DFT results

Q: What does MACE-MPA-0 (machine-learned potential) give for PdRh4Si2 (space group R-3m, No. 166)?
A: The formation energy per atom is -0.50 eV atom⁻¹.

Task: estimate the r²SCAN result for chalcostibite copper antimony disulfide (space group Pnma, No. 62) (uniaxial strain ε = -1.2% along [010]).
Answer: calculated min. direct gap 1.099 eV
As measured, unstrained CuSbS2 (orthorhombic chalcostibite, Pnma) has a smallest direct gap of 1.41 eV (powder, UV-VIS-NIR diffuse reflectance).